Computed values

Task: estimate the rev-vdW-DF2 result for ordered Mg0.5Cd0.5Se (P4/mmm).
Answer: volume 22.0 Å³/atom

Q: What does HSE06 give for NiMoAlTi (Cmm2)?
A: The volume is 14.0 Å³/atom.

Q: What does HSE06 give for GaZn2La3 (P4/mmm)?
A: The volume is 27.0 Å³/atom.

As measured, Ti2N (I41/amd) has a volume of 12.58 Å³/atom (diffraction).
Q: What does MACE-MPA-0 (machine-learned potential) give for Ti2N (Cmcm)?
A: The volume is 12.4 Å³/atom.

Task: estimate the BEEF-vdW result for CdCu2GeS3Se (Cm).
Answer: volume 21.7 Å³/atom

Q: What does PET-MAD-S 1.6 (machine-learned potential) give for ordered Cd0.5Hg0.25Zn0.25Se0.75S0.25 (Pmm2) (+1.2% (001) biaxial strain)?
A: The volume is 26.6 Å³/atom.

Task: estimate the LDA result for SnHg3Se2Te2 (Fmm2).
Answer: volume 25.4 Å³/atom

In experiments on MgSiO3 (Pnma), the volume is 8.12 Å³/atom (diffraction).
Task: estimate the PET-MAD-S 1.6 (machine-learned potential) result for orthorhombic MgSiO3 perovskite.
Answer: volume 8.1 Å³/atom

Experimentally, unstrained InGaO3 (P63/mmc) has a volume of 11.42 Å³/atom (diffraction).
Task: estimate the MACE-MPA-0+D3(BJ) (machine-learned potential) result for InGaO3 (Cmc21) (-1.5% uniaxial strain along [100]).
Answer: volume 12.7 Å³/atom

Task: estimate the PBEsol result for RuTi2Ta2 (I4/mmm).
Answer: volume 16.2 Å³/atom

Q: What does rev-vdW-DF2 give for NbTlOBr4 (C2)?
A: The volume is 27.5 Å³/atom.

As measured, InBr (Cmcm) has a volume of 32.67 Å³/atom (diffraction).
Q: What does PET-OMat-S (machine-learned potential) give for InBr (Cmcm)?
A: The volume is 34.1 Å³/atom.

Q: What does PBEsol give for Sn2CaO5 (C2/c)?
A: The volume is 14.0 Å³/atom.

Experiment gives unstrained CoB (Pnma) a volume of 7.86 Å³/atom (diffraction).
Q: What does r²SCAN+rVV10 give for CoB (Pnma) (+1.5% (010) biaxial strain)?
A: The volume is 7.6 Å³/atom.

Q: What does HSE06 give for ordered LaP0.25As0.25Sb0.5 (P2/m)?
A: The volume is 31.6 Å³/atom.

Q: What does HSEsol give for Zn6AuPdIr4 (I4/mmm) (-1% uniaxial strain parallel to [001])?
A: The volume is 13.6 Å³/atom.

Q: What does revTPSS give for RhScH6 (R-3m)?
A: The volume is 7.2 Å³/atom.

Task: estimate the HSE06 result for Cu3HfS4 (P-43m).
Answer: volume 22.5 Å³/atom

Measurements on Mo2N (I41/amd) find a volume of 11.76 Å³/atom (diffraction).
Task: estimate the HSE06 result for Mo2N (R-3m).
Answer: volume 11.7 Å³/atom

Task: estimate the r²SCAN+D3(BJ) result for SnTi2S3Se3 (P3m1).
Answer: volume 21.9 Å³/atom

In experiments on Lu2Ge2O7 (P41212), the volume is 12.43 Å³/atom (diffraction).
Task: estimate the SevenNet-l3i5 (machine-learned potential) result for Lu2Ge2O7 (C2/m).
Answer: volume 13.8 Å³/atom

Q: What does r2SCAN give for BaPtZnIn (R3m) (-0.75% uniaxial strain along [0001])?
A: The volume is 26.5 Å³/atom.

Task: estimate the r2SCAN result for CsLuO2 (R-3m).
Answer: volume 17.8 Å³/atom

Task: estimate the AM05 result for trirutile-type Bi2MgO6 (-1% (001) biaxial strain).
Answer: volume 12.8 Å³/atom